Computed values

formula & symmetry & system & lab value & method & remark & result \\
\hline
LaGe (lanthanum germanide) & Cmcm & - & - & DFT (PBEsol) & - & bulk elastic modulus 68 GPa \\
RbCoGaF₆ (rubidium cobalt gallium fluoride) & P312 & - & - & WC & - & max. atomic spin moment ms 2.640 μ_B \\
Al2 Co1 Cu1 Pt2 Ti2 & P4̄m2 & sheared by +4.5% between the [001] and [100] axes & - & TM & not the ground state & net magnetic moment μ 0.25 Bohr magnetons per atom \\
PtS2 & R-3m & at 8 GPa & PtS2 (P-3m1) at ambient pressure: volume 18.26 Å³/atom (diffraction) & DFT-LDA & - & volume per atom 18.6 Å3/atom \\